Computed values

Compound & Space group & Case & Functional & Computed bandgap [eV] & lab value \\
\hline
orthorhombic ordered Hg$_{0.5}$Cd$_{0.5}$Te$_{0.25}$S$_{0.75}$ & Cmm2 & - & HSE06 & 0.84 & - \\
rhombohedral Zn$_6$HgO$_7$ & R3 & - & r²SCAN+rVV10 & 0.39 & - \\
monoclinic Al$_4$GeO$_8$ & P2$_1$/c & - & HSE06 & 5.85 & - \\
orthorhombic BiCs$_3$Se$_4$ & Pnma & - & r²SCAN+rVV10 & 2.19 & - \\
BeZnAl2As2Te2 & P-421m & start: r²SCAN & GW (G₀W₀@r²SCAN) & 2.75 & - \\
rhombohedral magnesium aluminium oxide & R3m & - & HSE06 & 7.00 & - \\
WTc2Ge & Fm-3m & - & r²SCAN & 0.00 & - \\
tetragonal Nb$_4$TaS$_4$ & I4/m & - & r²SCAN & 0.00 & - \\
orthorhombic antiperovskite Ca$_3$SiO & Pnma & - & HSE06 & 0.64 & band gap 0.87 eV (powder, diffuse reflectance) \\
trigonal PbSbTeSeI & P321 & - & r²SCAN+rVV10 & 0.79 & - \\
La2CeYTi2O10 & Pm & - & PBEsol & 0.00 & - \\
orthorhombic NiFeB & Fmmm & - & r²SCAN & 0.00 & - \\
rhombohedral Al$_7$Zn$_7$AgGeP$_8$S$_8$ & R3m & - & r²SCANh & 1.57 & - \\
trigonal Y$_2$KPS$_2$ & P$\bar{3}$m1 & - & r²SCANh & 1.66 & - \\
monoclinic Al$_2$MgCaLi$_2$N$_4$ & P2$_1$/c & - & r²SCAN & 3.28 & - \\
2H-BaNiO3 & P63/mmc & - & HSE06 & 3.26 & - \\
trigonal Sc$_6$Ge$_3$N$_8$ & P$\bar{3}$m1 & no spin & r²SCAN & 0.65 & - \\
chalcopyrite-type CuPN$_2$ & - & - & DD-RSH-CAM with spin-orbit coupling & 4.12 & - \\
tetragonal LaBaH$_2$OF & P4/nmm & - & r²SCAN+rVV10 & 2.66 & - \\
ScHfVSiO8 & I-4m2 & - & TASK & 3.15 & - \\
tetragonal ordered In$_{0.5}$Al$_{0.5}$F$_2$ & P4/mbm & - & HSE06 & 3.76 & - \\
RbTi3TaSi6As2 & Amm2 & - & r²SCAN & 0.00 & - \\
Na7Bi2Nb5O21 & R3 & - & HSE06 & 3.41 & - \\
rhombohedral ZrSrN$_2$ & R$\bar{3}$m & - & r²SCANh & 1.19 & - \\